Computed values

* NbZrN2 (No. 123): r²SCAN (remark: without LO-TO splitting) highest optical phonon frequency at Γ 518 cm^-1
* Zn2CdMgO4 (No. 38), +0.75% [010] uniaxial strain: PBE (remark: without LO-TO splitting) highest optical phonon frequency at Γ 554 cm^-1
* beta-Sn3N4 (P63/m): r2SCAN+D3(BJ) (remark: without LO-TO splitting) highest optical phonon frequency at Γ 786 cm^-1
* chalcopyrite MgSiN2, -3.6% equibiaxial strain in (001): CHGNet 0.3.0 (machine-learned potential) (remark: without LO-TO splitting) highest optical phonon frequency at Γ 770 cm^-1; vs measured: unstrained MgSiN2 (wurtzite-derived orthorhombic, Pna21): highest zone-centre phonon = 1026 cm⁻¹ (powder, Raman)
* PdCs2As2 (No. 63): PBEsol (remark: without LO-TO splitting) highest optical phonon frequency at Γ 283 cm^-1
* ScBN2 (No. 123), 6 GPa: SevenNet-0 (machine-learned potential) (remark: without LO-TO splitting) highest optical phonon frequency at Γ 597 cm^-1
* MoSe2, nanosheet: PBE (remark: without LO-TO splitting) highest optical phonon frequency at Γ 343 cm^-1
* L12-ordered AgCu3, -2% equibiaxial strain in (001): r²SCAN (remark: without LO-TO splitting) highest optical phonon frequency at Γ 237 cm^-1
* Al2Mg (No. 227), +1.5% equibiaxial strain in (001): MACE-MPA-0 (machine-learned potential) (remark: without LO-TO splitting) highest optical phonon frequency at Γ 294 cm^-1
* hexagonal InN, -1.5% equibiaxial strain in (10-10): PBE (remark: without LO-TO splitting) highest optical phonon frequency at Γ 556 cm^-1; vs measured: InN (F-43m): highest zone-centre phonon = 457 cm⁻¹ (film, Raman scattering)
* Zn2EuPAs (No. 156): MACE-MPA-0 (machine-learned potential) (remark: without LO-TO splitting) highest optical phonon frequency at Γ 248 cm^-1
* SnSiO4 (No. 65): revPBE (remark: without LO-TO splitting) highest optical phonon frequency at Γ 787 cm^-1
* GaAg2Li (No. 225), fixed LiAg2Al cell: PBE+D3 (remark: without LO-TO splitting) highest optical phonon frequency at Γ 357 cm^-1
* ThGeSe (No. 139), fixed ThGeTe cell: PET-MAD-S 1.6 (machine-learned potential) (remark: without LO-TO splitting) highest optical phonon frequency at Γ 181 cm^-1
* PbHf (No. 221): r2SCAN+rVV10 (remark: without LO-TO splitting) highest optical phonon frequency at Γ 120 cm^-1
* Rb4NCl (No. 12): PET-OMat-S (machine-learned potential) (remark: doubtful: it relaxed to a cell whose proportions differ from the given one's by over 8%; without LO-TO splitting) highest optical phonon frequency at Γ 233 cm^-1